Computed values

[DFT (PBE)] K6IrCrF12 in R-3m, #166, external pressure of 4 GPa: net moment = 0.1 μB/atom
[DFT (PBEsol)] TiF in P63mc, at 10 GPa: net moment = 0.4 μB/atom
[DFT (PBEsol)] CrNbCSi in R3m, #160, external pressure of 1.5 GPa: net moment = 0.1 μB/atom
[DFT (PBE)] RuMn3O8 in Pm, #6, uniaxially strained by -0.8% along [100] (remark: not the ground state; doubtful): net moment = 0.6 μB/atom
[DFT (PBEsol)] MnNi3O4 in P2/m, #10, (001)-plane biaxial strain: +1%: net moment = 0.0 μB/atom
[r2SCAN meta-GGA] Pb2TiRuO6 in Pmm2, #25, (001)-plane biaxial strain: +1.6%: net moment = 0.2 μB/atom
[AM05] MnFe2Pt3Ni6 in Pmm2: net moment = 1.2 μB/atom
[DFT (PBE)] Fe5Co4Ni in P4/mmm, #123: net moment = 2.1 μB/atom; vs experiment: Fe5Co4Ni (alloy, Im-3m): saturation moment per atom 2.126 μB (300 K, VSM saturation at room temperature)